{"compound": "tetragonal Hf4AgIn3", "space_group": "I4/mmm", "method": "PET-OMat-S (machine-learned potential)", "V/N [A^3/atom]": 21}
{"compound": "TiPt2SSe5", "space_group": "Cm", "system": "on the lattice of HfPt2SSe5", "method": "LDA", "calculated band-gap energy [eV]": 0.3}
{"compound": "triclinic La4Y3AlO12", "space_group": "P-1", "system": "(100)-plane biaxial strain: +1.2%", "method": "HSE06", "calculated lowest direct band-gap energy E_dir [eV]": 5.963}
{"compound": "MgPbMn2Te4", "space_group": "R3m", "method": "HLE17", "remark": "not the ground state", "net magnetic moment μ [μ_B/atom]": 1.2}
{"compound": "Gd2S3-type yttria", "space_group": "Pnma", "method": "SOGGA11-X", "calculated lowest direct band-gap energy E_dir [eV]": 6.418, "expt.": "Y2O3 (cubic, Ia-3): band gap = 5.6 eV"}
{"compound": "hexagonal Hf6PtAl2", "space_group": "P-62m", "system": "+0.8% uniaxial strain parallel to [1-100]", "method": "PBEsol", "V/N [A^3/atom]": 20}
{"compound": "tetragonal In2CS", "space_group": "I-42d", "method": "TASK", "hole effective mass m_h* harmonically averaged over directions [m_e]": 0.273}
{"compound": "tetragonal Cu3FePdNi3", "space_group": "P4mm", "method": "r2SCAN", "DOS within ~0.2 eV of E_F [states/eV per atom]": 0.799, "spin polarisation of the electronic states near the Fermi level [%]": -54.62, "highest spin magnetic moment among all atomic sites [Bohr magnetons]": 3.040}
{"compound": "Sr2Nb2O7", "space_group": "Cmc21", "system": "-4.5% biaxial strain in the (001) plane, other dimensions held", "method": "r2SCAN", "energy relative to the unstrained structure [meV atom⁻¹]": 54.69, "mean biaxial stress (tension positive) [GPa]": -15.05}
{"compound": "trigonal Nb2MoSe4Te2", "space_group": "P3m1", "system": "under uniaxial strain of -1.5% in the [1-100] direction, other dimensions fixed", "method": "rev-vdW-DF2", "DOS within ~0.2 eV of E_F [states/eV per atom]": 0.799, "energy relative to the unstrained structure [meV atom⁻¹]": 2.416, "applied uniaxial stress (σ > 0 for tension) [GPa]": -1.893}
{"compound": "Mn3Co5Pd2", "space_group": "P3m1", "method": "r2SCAN", "DOS within ~0.2 eV of E_F [states/eV per atom]": 0.756, "spin polarisation of the electronic states near the Fermi level [%]": -63.30, "highest spin magnetic moment among all atomic sites [Bohr magnetons]": 3.517}
{"compound": "monoclinic Na4GaCl5", "space_group": "C2/m", "system": "(001)-plane biaxial strain: -1%", "method": "PBEsol", "m_e* [m_e]": 1.26}
{"compound": "monoclinic TaSn2PtS8", "space_group": "P2/m", "method": "LDA (VWN)", "DOS within ~0.4 eV of E_F [states/eV per atom]": 0.242}
{"compound": "tetragonal BaLaFeTaO6", "space_group": "I-4", "system": "-2.4% uniaxial strain parallel to [100]", "method": "LDA", "calculated band-gap energy [eV]": 0.0}
{"compound": "orthorhombic hafnium triselenide", "space_group": "Cmcm", "system": "(010)-plane biaxial strain: -1%", "method": "HSE06+D3", "calculated lowest direct band-gap energy E_dir [eV]": 1.187, "energy relative to the unstrained structure [meV atom⁻¹]": 2.193, "mean biaxial stress (tension positive) [GPa]": -1.420}
{"compound": "SrAg2CuF8", "space_group": "I-4", "method": "HSE06", "highest spin magnetic moment among all atomic sites [Bohr magnetons]": 0.801}
{"compound": "trigonal Ga3Se2S", "space_group": "P3m1", "system": "P = 8 GPa", "method": "HSE06+D3", "unit-cell edge length a [Å]": 3.575, "unit cell dimension c [Å]": 21.98, "ρ [g/cm3]": 5.448, "mean NN distance [Å]": 2.357, "shortest bond length from S to its first coordination sphere [Å]": 2.304, "longest S bond length in the first coordination shell [Å]": 2.305}
{"compound": "orthorhombic CoPd", "space_group": "Pmma", "system": "P = 20 GPa", "method": "HSE06", "DOS within ~0.2 eV of E_F [states/eV per atom]": 0.359, "spin polarisation of the electronic states near the Fermi level [%]": -42.89, "arithmetic mean of the Voigt and Reuss shear moduli [GPa]": 51.35, "Young's modulus (Voigt–Reuss–Hill average) [GPa]": 143.5, "highest spin magnetic moment among all atomic sites [Bohr magnetons]": 2.377, "Voigt-Reuss-Hill Poisson ratio ν_VRH": 0.397, "expt.": "Co0.5Pd0.5 (alloy, Fm-3m) at ambient pressure: ordered moment = 1.97 μB (for Co, magnetic diffuse neutron scattering)"}
{"compound": "orthorhombic Ti2Pt3", "space_group": "Cmcm", "system": "+1.6% uniaxial strain parallel to [001]", "method": "r2SCAN", "unit-cell edge length a [Å]": 14.15, "length of lattice vector b [Å]": 4.725, "unit cell dimension c [Å]": 4.708, "ρ [g/cm3]": 14.37, "mean NN distance [Å]": 2.633, "shortest bond length from Pt to its first coordination sphere [Å]": 2.610}
{"compound": "hexagonal CuCNS", "space_group": "P6_3mc", "system": "under uniaxial strain of -2.4% in the [1-100] direction, other dimensions fixed", "method": "PBEsol", "static relative permittivity": 6}
{"compound": "BeCu2PbSe4", "space_group": "I-42m", "method": "PBEsol", "calculated band-gap energy [eV]": 0.0}
{"compound": "1T-titanium(IV) sulfide", "space_group": "P-3m1", "system": "-1% uniaxial strain parallel to [0001]", "method": "rev-vdW-DF2", "V/N [A^3/atom]": 19, "expt.": "unstrained TiS2 (P-3m1): volume = 18.96 Å³/atom (diffraction)"}
{"compound": "tetragonal Ti2Nb2MoNi", "space_group": "P4mm", "method": "PBEsol", "remark": "without LO-TO splitting", "highest phonon wavenumber at q = 0 (without LO–TO splitting) [1/cm]": 279}
{"compound": "A15 V3Pd", "system": "shear strain of +2.25% between the [001] and [110] directions", "method": "PBEsol", "DOS within ~0.2 eV of E_F [states/eV per atom]": 1.598, "energy relative to the unstrained structure [meV atom⁻¹]": 1.344, "shear stress component [GPa]": 1.492}
{"compound": "CsNaMgCdBi2", "space_group": "Pmm2", "method": "SCAN+rVV10", "remark": "doubtful: it includes the strain energy of another functional's geometry", "formation energy from the elements [eV per atom]": -0.4}
{"compound": "hexagonal Zr4ZnC2Bi", "space_group": "P-6m2", "method": "MS0", "DOS within ~0.2 eV of E_F [states/eV per atom]": 0.548}
{"compound": "orthorhombic HgZnSeTe", "space_group": "Pmn2_1", "method": "MS-B86bl", "DOS within ~0.2 eV of E_F [states/eV per atom]": 0.021}
{"compound": "InAlO3", "space_group": "R3c", "method": "MACE-MPA-0 (machine-learned potential)", "arithmetic mean of the Voigt and Reuss shear moduli [GPa]": 91.25, "Young's modulus (Voigt–Reuss–Hill average) [GPa]": 231.6, "elastic stiffness constant C11 [GPa]": 344.3, "elastic stiffness constant C12 [GPa]": 148.3, "elastic stiffness constant C13 [GPa]": 84.70, "elastic stiffness constant C33 [GPa]": 231.4}
{"compound": "tetragonal UCu4Al8", "space_group": "I4/mmm", "method": "PBEsol", "formation energy from the elements [eV per atom]": -0.2}
{"compound": "cubic ZrCoCu4", "space_group": "F-43m", "method": "WC", "calculated band-gap energy [eV]": 0.0}
{"compound": "tetragonal CClN", "space_group": "I4mm", "system": "P = 2 GPa", "method": "r2SCAN+D3(BJ)", "V/N [A^3/atom]": 19, "expt.": "CClN (Pmmn) at ambient pressure: volume = 21.63 Å³/atom (diffraction)"}
{"compound": "ZrTe", "space_group": "P-6m2", "system": "+3% uniaxial strain along [1-100]", "method": "r2SCAN", "V/N [A^3/atom]": 25, "expt.": "unstrained ZrTe (P-6m2): volume = 23.63 Å³/atom (diffraction)"}